First-principles data

When a (100)-oriented FeB-type HfSi surface (film thickness 10.3 Å) is calculated with DFT-r2SCAN (remark: doubtful: it includes the strain energy of another functional's geometry), the surface energy is 2.63 J m-2.
When ordered Ba<sub>0.5</sub>Sr<sub>0.5</sub>TiTe<sub>3</sub> in P-6m2, No. 187 is calculated with DFT (LDA) (remark: doubtful: it includes the strain energy of another functional's geometry), the BaTiTe<sub>3</sub>–SrTiTe<sub>3</sub> mixing energy (P63/mmc endmembers as reference) is 1.200 meV per atom.
We ran DFT-PBEsol on a (11-20)-oriented WMoC surface in P3m1, No. 156 (film thickness 4.6 Å) and found that its nearest-neighbor distance averaged over all atoms is 2.049 Å, its slab thickness between the outermost nuclei is 3.217 Å and its minimum nearest-neighbour distance is 2.014 Å.
We ran DFT-PBEsol on half-Heusler LiInSn and found that its cell volume per atom is 24.8 Å³/atom. As measured, it has a volume of 24.80 Å³/atom (diffraction).
We ran DFT-PBE on ordered TiTa<sub>0.5</sub>Nb<sub>0.5</sub>Co<sub>6</sub> in I4/mmm, No. 139 and found that its cell volume per atom is 11.9 Å³/atom.
We ran PBE+D3(BJ) on Sn3GeSSe7 in Pm and found that its a is 8.778 Å, its lattice parameter b is 3.768 Å, its length of lattice vector c is 8.890 Å, its ρ<sub>calc</sub> is 5.746 g/cc, its nearest-neighbor distance averaged over all atoms is 2.632 Å and its β angle of the conventional unit cell is 94.94 deg.
We ran DFT-PBEsol on a (11-20)-oriented ScAlCTe surface in R3m, No. 160 (film thickness 11.4 Å) and found that its theoretical band gap is 0.55 eV.
When the (110) surface of chalcopyrite MgSiAs2 in I-42d (6.3 Å film) is calculated with PBEsol+D3(BJ), the ionization potential (IP) is 5.10 eV.
We ran PBEsol+D3 on a (110)-oriented InGa<sub>2</sub>P<sub>3</sub> surface in Cmc2<sub>1</sub>, No. 36 (film thickness 11.7 Å) and found that its theoretical band gap is 1.45 eV.
We ran DFT-PBE on a neutral Ga vacancy in Ga2TiO5 in C2/c (32-atom cell) and found that its average outward breathing displacement of the defect's nearest neighbours is 0.225 Å and its displacement d<sub>max</sub> of the most displaced host atom is 0.367 Å.
When neutral V<sub>Be</sub> (3-fold site) in BaBe<sub>3</sub>O<sub>4</sub> in P-62c, No. 190 (64-atom host supercell) is calculated with RPBE, the net μ<sub>spin</sub> per cell is 2 μ_B and the maximum local spin moment is 0.504 μ_B.
When W<sub>Nb</sub> in Ta<sub>2</sub>NbIr in Fm-3m, No. 225 (1/8 substitution) is calculated with PET-MAD-S 1.6 (machine-learned potential), the substitution energy E<sub>sub</sub> is 0.11 eV.
When PTaC<sub>2</sub> in R3m, No. 160 is calculated with DFT-PBE, the theoretical band gap is 0.00 eV.
When the (11-20) surface of In2NP in P3m1 (7.6 Å film) is calculated with DFT-PBEsol, the ionization potential (IP) is 5.27 eV.
When Ba2Sc4HfZrO12 in Pm is calculated with MACE-MPA-0 (machine-learned potential), the cell volume per atom is 13.1 Å³/atom.
When Ir<sub>Co</sub> in CsCl-type CoSi (1/16 substitution) is calculated with MACE-MPA-0 (machine-learned potential), the substitution energy E<sub>sub</sub> is 0.62 eV.